PET-OMat-S (machine-learned potential) predicts that half-Heusler TiNiSi (-1.2% uniaxial strain along [001]) has an E(ε) − E(0) of 1.436 meV atom⁻¹ and a σ_uniaxial (tensile > 0) of -2.673 GPa. DFT (PBEsol) predicts that TaNbN2 (P-6m2) has a C44 of 244.8 GPa, a Voigt-Reuss-Hill Poisson ratio ν_VRH of 0.219, a longitudinal acoustic velocity (polycrystalline average) of 7.563 km/s, a v_t (polycrystal) of 4.536 km/s and a Debye temperature from elastic constants of 679.1 K. DFT (PBEsol) gives hcp Ti (-1.6% biaxial strain in the (0001) plane) a (0001) out-of-plane strain of 1.436 %. MACE-MPA-0 (machine-learned potential) predicts that rhombohedral Al4C3 (R-3m) has an average volume per atom of 11.6 Å3/atom. Experiment gives Al4C3 (R-3m) a volume of 11.42 Å³/atom (diffraction). revPBE gives B4C3 (R-3m) an average volume per atom of 6.5 Å3/atom. DFT (PBEsol) predicts that TaW2N3 (P-62m) has a C44 of 150.9 GPa, an orientationally averaged unscreened plasma frequency of 6.382 eV, a free-carrier plasma energy in the ab plane of 6.303 eV, a ħω_p,c of 6.536 eV, a ⟨ρλ⟩ (orientational average) of 7.558 10⁻¹⁶ Ω m² and a ρλ figure of merit for basal-plane transport of 7.770 10⁻¹⁶ Ω m². PET-OMAD-S (machine-learned potential) gives TiCu2Ga (Fm-3m) a bulk elastic modulus of 132 GPa. AM05 gives GeSi3 (P3m1) (+1.6% biaxial strain in the (0001) plane, other dimensions held) an electron effective mass of 0.28 m0.